DFT results

Crystal	Symmetry	measured	Method	ΔEf [eV atom⁻¹]
TlPCl3	P-1	-	r²SCAN+rVV10	-0.9
Sr2Pt6BAs	I4mm	-	r2SCAN meta-GGA	-0.7
Ba2EuAlO5	P21	-	r2SCAN meta-GGA	-3.1
Pt5AgZn6	Cmmm	-	r2SCAN meta-GGA	-0.5
SrAg3In	Cm	-	r2SCAN meta-GGA	-0.2
I-phase Cu2MoS4	-	-	r²SCAN+rVV10	-0.5
YAu2	I4/mmm	formation enthalpy -253.8 kJ/mol (high-temperature direct synthesis calorimetry)	r2SCAN meta-GGA	-0.9
ZnIn2SnF6	R-3	-	r2SCAN meta-GGA	-2.2